formula & symmetry & method & volume per atom [Å³ per atom] & observed \\
\hline
Cu3As & #221 & PBEsol & 23.0 & Cu3As (P-3c1): volume = 13.48 Å³/atom (diffraction) \\